DFT results

We ran HSE06 on AlCuSi2P4 (Pc) and found that its total magnetic moment per atom is 0.0 μ_B/atom. When the (10-2) surface of CaAgI3 (C2/m) is calculated with r2SCAN, the surface formation energy is 0.1 J/m^2. We ran r2SCAN on AuIn5S8 (F-43m) and found that its total magnetic moment per atom is 0.0 μ_B/atom. When Sb3AsO6 (R-3m) is calculated with r²SCAN+rVV10, the incompressibility is 23 GPa. When HfSi2O6 (C2) is calculated with r2SCAN, the incompressibility is 25 GPa. When thortveitite (Sc2Si2O7) (C2/m) (temperature: 300) is calculated with Boltzmann equation in r²SCAN, the mean κ_lat at T = 300 K obtained by solving the phonon Boltzmann equation with r2SCAN force constants is 9.94 W/(m K), the κ_lat along the lowest-conductivity axis (T = 300 K, r²SCAN) is 9.10 W/(m K), the lattice thermal conductivity anisotropy ratio κ_max/κ_min at 300 K (BTE, r2SCAN) is 1.16, the mean relative phonon linewidth at 300 K (BTE, r2SCAN) is 1.85 % and the proportion of κL due to wave-like phonon tunnelling at 300 K (Boltzmann equation, r2SCAN) is 4.22 %. In experiments on it, the thermal conductivity is 9.3 W/(m K) (polycrystal, 295 K, steady-state thermoreflectance). When ordered W0.5Mo0.5N2 (P-6m2) (temperature: 300, grain: 20) is calculated with Boltzmann equation in the hybrid HSE06, the average lattice thermal conductivity at 300 K from the Boltzmann transport equation (HSE06) is 149.26 W/(m K), the κL along the lowest-κ direction at 300 K (HSE06, BTE) is 110.65 W/(m K), the κL anisotropy (max/min) at 300 K from the HSE06 phonon BTE is 1.52, the average fractional linewidth Γ/ω at T = 300 K from the HSE06 phonon BTE is 0.19 %, the κC/(κP + κC) at 300 K (phonon BTE, HSE06) is 0.02 % and the average lattice thermal conductivity at 300 K for a grain size of 20 nm (HSE06) is 15.1 W/(m K). We ran r2SCAN on half-Heusler PbPdZr and found that its incompressibility is 119 GPa. We ran r2SCAN on Ti2B2N (R-3m) and found that its mass per unit volume is 4.88 g/cm3, its cohesive energy per atom is 6.67 eV/atom and its electronic density of states at the Fermi level N(EF) is 0.337 per eV per atom. When CdAg2GeTe4 (I-42m) is calculated with HSE06+D3, the heat of formation is -0.2 eV/atom. We ran r2SCAN on BiLuO2 (R-3m) and found that its shear elastic modulus is 46 GPa and its Young's modulus is 122 GPa. When RuSb2Te (P21/c) is calculated with r2SCAN, the cell volume per atom is 25 A^3/atom. When InSi8P (R3m) is calculated with HSE06, the heat of formation is 0.0 eV/atom. When a (0001)-oriented TaNaSe2 surface (P63/mmc) is calculated with r²SCAN+rVV10, the workfunction is 2.0 eV. When cubic Hf3N4 (I-43d) is calculated with a model fitted to full electron-phonon transport (PBEsol, on bands fitted to HSE06's, with spin-orbit coupling), the optimized power factor S²σ for electron doping (directional mean, model calibrated on full matrix elements) is 21 μW/(cm K²). When Ag7Mg (Fm-3m) is calculated with r2SCAN, the mass per unit volume is 9.31 g/cm3, the decomposition energy ΔEd (compound minus competing phases) is 14 meV per atom, the cohesive energy per atom is 2.78 eV/atom and the electronic density of states at the Fermi level N(EF) is 0.30 per eV per atom.